| compound | symmetry | case | method | result | lab value |
|---|---|---|---|---|---|
| AlB3N4 | C2/m | (001) in-plane biaxial strain of +0.5% | rVV10 | first-shell N bond distance (max.) 1.570 angstrom; (001) out-of-plane strain 0.066 % | - |
| ZrSiC2 | Cm | - | GGA-PBE | calculated Eg 0.34 eV | - |
| PbZrBa2O6 | P4/mmm | under uniaxial strain of -1% in the [001] direction | GGA-PBEsol | atomic volume 15.0 Å³ per atom | - |
| Hf3ZrS8 | - | 2D sheet | PBE+rVV10L | ionization potential (IP) 6.43 eV | - |
| AlIn5P6 | P-4m2 | under uniaxial strain of +1.2% in the [001] direction | GFN1-xTB (tight binding) | total energy per atom referenced to zero strain 0.540 meV atom⁻¹; σ_uniaxial (tensile > 0) 0.567 GPa | - |
| LiInO | P4/mmm | - | SevenNet-l3i5 (machine-learned potential) | elastic constant C44 37.45 GPa; ν (Hill average) 0.247; vL (polycrystal) 5.212 km s⁻¹; transverse wave speed cT in a polycrystalline solid 3.019 km s⁻¹; θD from elastic constants 419.4 K | - |
| Mg2Zn5O7 | R3m | +0.5% biaxial strain in the (10-10) plane | GGA-PBEsol | atomic volume 11.9 Å³ per atom | - |
| Pd5ZnBr2 | - | 2D sheet | GGA-PBE | WF 4.97 eV | - |
| AuCl | P4_2/ncm | - | r2SCAN+D3(BJ) | volumetric mass density 7.893 g/cm^3; unit cell dimension a 4.264 angstrom; c 10.76 angstrom | AuCl (orthorhombic): density = 7.6 g/cm³ (298 K) |
| CoPtFe6 | P4/mmm | (110) in-plane biaxial strain of +3% | MS2 | magnetic moment per atom 2.35 Bohr magnetons per atom | - |
| tetragonal HfO2 | - | - | MACE-MPA-0+D3(BJ) (machine-learned potential) | Hill shear modulus 57.37 GPa; E_VRH 156.0 GPa; ΔE relative to Pca21 21.98 meV atom⁻¹; ν (Hill average) 0.360 | HfO2 (P21/c): shear modulus = 109.2 GPa (powder, sonic resonance at room temperature); HfO2 (monoclinic, P21/c): Young's modulus = 240 GPa (298 K); HfO2 (phase not stated): Poisson's ratio = 0.25 (bulk value) |
| In2GaAlO6 | R3 | at 2 GPa | HSE06@PBE | calculated Eg (direct) 4.003 eV | - |